| crystal | theory | N(E) within ~0.2 eV of EF [states/eV per atom] | mean Fermi velocity ⟨vF⟩ [10⁵ m/s] | spin polarisation of the electronic states near the Fermi level [%] | max. atomic spin moment ms [μB] | observed |
|---|---|---|---|---|---|---|
| face-centered cubic cobalt metal | PW91 | 1.184 | 3.704 | -73.87 | 1.711 | Co (cubic close-packed (fcc), nanocrystalline, Fm-3m): ordered moment = 1.8 μB (film, 21.6 nm, for Co, 300 K, SQUID magnetometry) |